Simulation summary

Task: estimate the PBE result for Ca3SSe2 in P-6m2, #187 (ordered P-6m2 structure with 38% unlike-atom pairs).
Answer: mean atomic volume 26 A^3/atom

Task: estimate the PBEsol result for SnCaSr in Pnma, #62.
Answer: mean atomic volume 34 A^3/atom
Experimentally, it has a volume of 35.12 Å³/atom (diffraction).

Q: What does PBEsol give for ordered PtGe0.25Si0.75 in Pm, #6 (+1% strain applied along the [100] axis)?
A: The mean atomic volume is 15 A^3/atom.

Q: What does PET-OMat-S+D3(BJ) (machine-learned potential) give for B20 cobalt monosilicide in P213, #198 (ε_biax = +2.4% in the (111) plane)?
A: The mean atomic volume is 11 A^3/atom.

Q: What does SevenNet-l3i5 (machine-learned potential) give for PbTiN2 in R-3m?
A: The mean atomic volume is 13 A^3/atom.

Task: estimate the PET-OMAD-S (machine-learned potential) result for Al3P2As in P3m1, #156 (+0.75% strain applied along the [1-100] axis).
Answer: mean atomic volume 21 A^3/atom

Task: estimate the SCAN result for Ga2AsBi in P-4m2, #115 (pressure: 1.5 GPa).
Answer: mean atomic volume 22 A^3/atom

Task: estimate the optB88-vdW result for TiGa2O5 in C2/c, #15.
Answer: mean atomic volume 11 A^3/atom